Calculated properties

- r-BS: HSE06 calculated E_gap 2.96 eV; vs observed: band gap 3.1 eV (rhombohedral layered r-BS, powder, 300 K, UV-visible absorption spectroscopy)
- chalcopyrite SnCdP₂ in I-42d, No. 122, [110]–[001] shear strain: +4.5%: HISS calculated E_gap 1.52 eV; vs observed: unstrained SnCdP2 (I-42d): band gap 1.2 eV